Computed values

GGA-PBEsol predicts that CsLaCdS3 [Cmcm] has a CBM effective mass of 0.32 mₑ.

vdW-DF2 predicts that AlBNP [C2/m] (at 10 GPa) has a CBM effective mass of 0.58 mₑ.

r²SCAN gives Sr4Ca2SnGeSe8 [C2/m] a CBM effective mass of 0.32 mₑ.

mBJ predicts that SiC2N4 [Pn-3m] (+1% biaxial strain in the (001) plane) (remark: doubtful) has a CBM effective mass of 1.42 mₑ.

r²SCAN predicts that Cd2Zn5S5Se2 [R3m] has a CBM effective mass of 0.16 mₑ.

r²SCAN predicts that Zn7S2Te5 [R3m] has a CBM effective mass of 0.17 mₑ.

LDA gives Al2Se3S2 [Cm] a CBM effective mass of 0.68 mₑ.

HSE06 gives KTlAu2I4 [I222] a CBM effective mass of 0.80 mₑ.

r²SCAN predicts that InAl5P2As4 [P3m1] (-1.5% biaxial strain in the (0001) plane, other dimensions held) has a CBM effective mass of 0.33 mₑ.

WC gives CsKH2I4 [I422] a CBM effective mass of 0.32 mₑ.

BLYP+D3 gives C3H9ClSi [P21/m] (at 1.5 GPa) (remark: doubtful) a CBM effective mass of 0.58 mₑ.

HSE06 predicts that Be2Zn3S5 [R3m] (at 5 GPa) has a CBM effective mass of 0.39 mₑ.

SCAN gives RbTaCl6 [R-3m] a CBM effective mass of 2.30 mₑ.

HSE06+D3(BJ) gives C10H8Cl2CuI2N2 [P-1] (remark: doubtful) a CBM effective mass of 2.96 mₑ.

rev-vdW-DF2 gives Bi4S3Te3 [Cm] (remark: doubtful: it relaxed to a cell whose proportions differ from the given one's by over 8%) a CBM effective mass of 0.20 mₑ.

r²SCAN predicts that Sn3N4 [Pnma] has a CBM effective mass of 0.11 mₑ.

GGA-PBEsol gives K4Cu2AsSb [Amm2] (-3% uniaxial strain along [100]) a CBM effective mass of 0.36 mₑ.

r²SCAN predicts that MgZnO2 [C2/m] (at 16 GPa) (remark: doubtful: the pseudopotential, basis or grid may have caused an error) has a CBM effective mass of 0.32 mₑ.

MGGAC predicts that CaSnC2O6 [R-3] (-1.5% biaxial strain in the (0001) plane) has a CBM effective mass of 1.12 mₑ.

r²SCAN predicts that CuCdGaS3 [Cc] (P1 order with 71% unlike pairs) has a CBM effective mass of 0.14 mₑ.

r²SCAN predicts that Lu2S3 (lutetium(III) sulfide) [Pnma] (-2% uniaxial strain along [001]) has a CBM effective mass of 0.43 mₑ.

HSE06 predicts that PbZrP2O8 [C2/m] (remark: doubtful) has a CBM effective mass of 1.68 mₑ.

rVV10 predicts that C4H16B5NO11 [P1] (+1.5% biaxial strain in the (001) plane, other dimensions held) (remark: doubtful: the cell isn't fully relaxed) has a CBM effective mass of 0.72 mₑ.

mBJ predicts that HgWO4 (mercury(II) tungstate) [I41/a] has a CBM effective mass of 0.76 mₑ.

LDA+U predicts that SrMnTeO6 [P312] (remark: doubtful) has a CBM effective mass of 0.76 mₑ.

In experiments on MoSe2 (1H monolayer, P63/mmc), the electron mass is 0.8 m_e (monolayer, temperature dependence of Shubnikov-de Haas oscillation amplitude). LAK predicts that 3R-molybdenum diselenide (-2% uniaxial strain along [0001]) has a CBM effective mass of 0.58 mₑ.

HLE16 predicts that RbBrI6 [R-3m] has a CBM effective mass of 0.35 mₑ.

GGA-PBEsol gives Ba2Mg2As2O [I4/mmm] (remark: doubtful: the gap is so narrow that the bands may be inverted) a CBM effective mass of 0.13 mₑ.

HSE06+D3(BJ) gives C4H4GaI3N2 [P-1] (-0.8% biaxial strain in the (001) plane) a CBM effective mass of 5.72 mₑ.

HSE06 predicts that MgLa2SiO6 [R-3] (-2.4% biaxial strain in the (0001) plane) has a CBM effective mass of 0.56 mₑ.

GGA-PBEsol gives CdHgZn2Te4 [Amm2] (Cm order with 46% unlike pairs) a CBM effective mass of 0.04 mₑ.

HSE06 gives SiGeC2 [P3m1] (at 8 GPa) (remark: doubtful: the result may have an error that comes from the set-up or the analysis) a CBM effective mass of 0.41 mₑ.